Calculated properties

| formula | space group | functional | remark | top zone-centre optical mode [1/cm] | observed |
|---|---|---|---|---|---|
| SNAS (Sr3Al3NbSi2O14) | - | r²SCAN0 | without LO-TO splitting | 1029 | - |
| Na5P3O10·6H2O | P-1 | r²SCAN+rVV10 | without LO-TO splitting | 3811 | - |
| LiInSiO4 olivine | - | r²SCAN | without LO-TO splitting | 1044 | - |
| rhombohedral rubidium terbium oxide (RbTbO2) | R-3m, #166 | r²SCANh | without LO-TO splitting | 483 | - |
| α-dibismuth trimolybdenum dodecaoxide | - | HSE | without LO-TO splitting | 1029 | - |
| SrAl2O4 | P21 | r²SCAN | without LO-TO splitting | 898 | - |
| Zn(N3)2 | C2 | r²SCAN | without LO-TO splitting | 2230 | - |
| hexagonal BaYZn3GaO7 | P63mc, #186 | r²SCAN | without LO-TO splitting | 685 | - |
| rhombohedral scandium iridium oxide (Sc6IrO12) | R-3, #148 | r²SCAN | without LO-TO splitting | 757 | - |
| stannite Cu2ZnGeS4 | I-42m | r²SCANh | without LO-TO splitting | 385 | - |
| orthorhombic strontium metaniobate | Pnma, #62 | HSE | without LO-TO splitting | 904 | - |
| MgMnTe2 | I-42d | r²SCAN | without LO-TO splitting | 252 | - |
| trigonal lithium manganese vanadium fluoride (LiMnVF6) | P321, #150 | r²SCAN+U | without LO-TO splitting | 587 | - |
| rhombohedral gallium aluminum antimonide (GaAlSb2) | R3m, #160 | r²SCAN | without LO-TO splitting | 320 | - |
| NiWO4 | P2/c | r²SCAN | without LO-TO splitting | 874 | highest zone-centre phonon 890 cm⁻¹ (wolframite, monoclinic P2/c, powder, Raman spectroscopy) |
| monoclinic NaYMnWO6 | P21, #4 | r²SCAN+U | without LO-TO splitting | 825 | - |
| orthorhombic magnesium tin oxide (MgSn2O5) | Cmcm, #63 | r²SCANh | without LO-TO splitting | 768 | - |
| monoclinic MgNiSi2O6 | C2/c, #15 | r²SCAN+U | without LO-TO splitting | 1052 | - |
| Rb2S3 | Cmc21 | r²SCAN+rVV10 | without LO-TO splitting | 463 | - |
| orthorhombic Cu3TaTe2S2 | Cmm2, #35 | HSEsol | without LO-TO splitting | 423 | - |
| monoclinic zirconium vanadium oxide (ZrVO4) | P2/c, #13 | r²SCAN+U | without LO-TO splitting | 780 | - |
| monoclinic calcium iron niobium oxide (Ca2FeNbO6) | P21/c, #14 | r²SCAN | without LO-TO splitting | 784 | - |
| hexagonal strontium indium phosphide (SrIn2P2) | P63/mmc, #194 | r²SCANh | without LO-TO splitting | 290 | - |
| rhombohedral lanthanum gallium telluride (LaGaTe2) | R-3m, #166 | HSEsol | without LO-TO splitting | 150 | - |
| triclinic BGGS | P1, #1 | r²SCANh | without LO-TO splitting | 413 | - |
| tetragonal zinc indium tin phosphide (ZnIn2SnP4) | I-4, #82 | r²SCANh | without LO-TO splitting | 358 | - |
| cubic barium thorium oxide (Ba6ThO8) | Fm-3m, #225 | r²SCAN | without LO-TO splitting | 530 | - |
| LaDyO3 | Pnma | r²SCAN+rVV10 | without LO-TO splitting | 624 | - |
| trigonal CaAs2O6 | P-31m, #162 | r²SCAN | without LO-TO splitting | 754 | - |
| monoclinic La3SbO3 | C2/m, #12 | r²SCANh | without LO-TO splitting | 474 | - |
| Zn2SiO4 | Pbca | r²SCAN | without LO-TO splitting | 980 | - |
| monoclinic thallium manganese fluoride (TlMnF4) | C2/c, #15 | r²SCAN+U | without LO-TO splitting | 589 | - |